HSEsol gives SnS2 (R-3m) a calculated widest band gap in the vicinity of the Fermi level of 2.176 eV and a calculated energy separation between the highest filled and lowest empty states of 2.176 eV. When SnS2 (CdI2 type, P-3m1) is measured, the band gap is 2.21 eV (indirect, optical absorption). DFT-HSE06 gives Y4Ba3O9 (R3) a calculated widest band gap in the vicinity of the Fermi level of 4.860 eV and a calculated energy separation between the highest filled and lowest empty states of 4.860 eV. As measured, Y4Ba3O9 (R3) has a band gap of 5.59 eV (powder, diffuse reflectance). DFT-HSE06 predicts that a neutral Ga vacancy (site 1 of 2) in NaAgGa2S4 (I-4) (32-atom cell) has a calculated widest band gap in the vicinity of the Fermi level of 1.885 eV, a calculated energy separation between the highest filled and lowest empty states of 0.428 eV, a net spin magnetisation per cell of 3 μB and a highest spin moment of any atom of 0.357 μB. DFT-HSE06 gives a neutral vacancy on the As sublattice (V_As) (site 2 of 5) in Ga2In4PAs5 (Pmm2) (24-atom supercell) a calculated widest band gap in the vicinity of the Fermi level of 0.352 eV and a calculated energy separation between the highest filled and lowest empty states of 0.000 eV. DD-r2SCANH gives AlInN2 (P3m1) a calculated widest band gap in the vicinity of the Fermi level of 2.411 eV and a calculated energy separation between the highest filled and lowest empty states of 2.411 eV. In the lab, Al0.5In0.5N (alloy, wurtzite, P63mc) shows an optical gap of 2.56 eV (film, sputtered on sapphire, degenerate n-type 10^20-10^21 cm-3, Burstein-Moss shifted). DFT-HSE06 predicts that S substituting for O in Cs2WO2F4 (C2/m) (1 in 8) has a calculated widest band gap in the vicinity of the Fermi level of 3.201 eV and a calculated energy separation between the highest filled and lowest empty states of 3.201 eV. DFT-r2SCAN gives a Ca-for-Mg substitution (Ca_Mg) in MoMgF5 (C2/c) (1 of 4 replaced) (remark: not the ground state) a calculated widest band gap in the vicinity of the Fermi level of 2.067 eV and a calculated energy separation between the highest filled and lowest empty states of 2.067 eV. DFT (LDA) gives SiSSe (P-1) a calculated widest band gap in the vicinity of the Fermi level of 2.586 eV and a calculated energy separation between the highest filled and lowest empty states of 2.586 eV.